formula & symmetry & system & method & remark & result & measured \\
\hline
V3Mo2 & R-3m, rhombohedral & - & r2SCAN & - & D_calc 8.109 g/cm3; mean NN distance 2.595 Å; lattice constant a 4.240 Å; length of lattice vector c 13.60 Å; ⟨dNN⟩ (V site, 14-fold coordination) 2.813 Å & - \\
AgZnBi & C2/m, monoclinic & - & r2SCAN & - & lattice constant a 8.116 Å; lattice parameter b 4.590 Å; length of lattice vector c 8.139 Å; D_calc 9.298 g/cm3; mean NN distance 2.754 Å; β (conventional cell) 115.8 deg & - \\
HgZnPb2As4 & I-4, tetragonal & - & r2SCAN & - & D_calc 7.176 g/cm3; mean NN distance 2.560 Å; lattice constant a 6.080 Å; length of lattice vector c 12.27 Å; ⟨dNN⟩ (Hg site, 4-fold coordination) 2.644 Å & - \\
PbZrP2O8 & P-3m1 & - & r2SCAN & - & cell volume per atom 14.3 Å³ per atom & - \\
Al4SiO8 & C2/m, monoclinic & - & MACE-MPA-0 (machine-learned potential) & - & formation energy from the elements -3.08 eV atom⁻¹ & - \\
Bi3SbSe2Te4 & R3m, rhombohedral & +1.5% axial strain along [1-100] at fixed cross-section & r2SCAN+D3(BJ) & - & mean NN distance 3.005 Å; distance from bismuth to the closest atom in its first coordination shell 2.888 Å; longest Bi bond length in the first coordination shell 3.279 Å & - \\
Gd3ScO & Pm-3m, cubic & (001) biaxial strain, ε = +2.4% & PBEsol & not the ground state & D_calc 7.660 g/cm3; mean NN distance 2.618 Å; distance from gadolinium to the closest atom in its first coordination shell 2.363 Å; longest Gd bond length in the first coordination shell 2.471 Å; strain perpendicular to the (001) plane -2.071 % & - \\
ordered ZnS0.4Se0.6 & I-4m2, tetragonal & - & TASK & - & computed minimum direct band gap 3.151 eV & ZnS0.4Se0.6 (alloy, F-43m): band gap 2.83 eV (film, optical transmittance) \\
Ag2Cd2I3Cl3 & Cm, monoclinic & - & LDA & - & cell volume per atom 28.0 Å³ per atom & - \\
La2PdCuGe2 & P-6m2 & +2.4% uniaxial strain along [1-100], other dimensions held & r2SCAN & - & lowest optical-branch frequency at the BZ center (negative for an imaginary mode) 41.04 cm^-1 & - \\
CoCu5 & Cmmm, orthorhombic & - & r2SCAN & - & cell volume per atom 11.5 Å³ per atom & - \\
Sc4RhIn & P4/mmm & on the lattice of Hf4RhIn & PBEsol & - & lowest optical-branch frequency at the BZ center (negative for an imaginary mode) 81.68 cm^-1 & - \\